Calculated properties

At the optB88-vdW level, InSb shows a volume of 36.8 Å³/atom. Measurements on it find a volume of 33.98 Å³/atom (diffraction).
At the PBE+D3(BJ) level, Al3B3N4As2 (P3m1) (at 1.5 GPa) shows a volume of 12.1 Å³/atom.
According to MACE-MPA-0 (machine-learned potential), Fe2CoPt (Pmm2) (under biaxial strain of -0.8% in the (001) plane) (remark: doubtful: it relaxed to a cell whose proportions differ from the given one's by over 8%) has a volume of 12.9 Å³/atom.
At the WC level, WVO4 (Cmmm) shows a volume of 10.5 Å³/atom.
At the LDA level, Hf2CO (R-3m) shows a volume of 11.7 Å³/atom.
At the r2SCAN level, PbSc2ZrO6 (R32) shows a volume of 12.9 Å³/atom.
At the r2SCAN level, IrCu2Al3 (Fmm2) (at a pressure of 6 GPa) shows a volume of 13.2 Å³/atom.
At the MACE-MPA-0 (machine-learned potential) level, AsGaY2N4 (Pm) shows a volume of 16.0 Å³/atom.
According to PET-OMat-S (machine-learned potential), IrPt3Si4 (Pm) (-2% [001] uniaxial strain) has a volume of 15.0 Å³/atom.
According to PBE, Ta2CSi (Pmmn) (at a pressure of 12 GPa) has a volume of 13.5 Å³/atom.
According to vdW-DF-cx, CsNbS3 (Pm-3m) has a volume of 23.5 Å³/atom.
According to LDA, In6AlSb7 (I-4m2) has a volume of 33.0 Å³/atom.